{"formula": "δ-GaSe", "experiment": "volume = 24.41 Å³/atom (diffraction)", "xc": "vdW-DF-C09", "volume per atom [A^3/atom]": 24.8}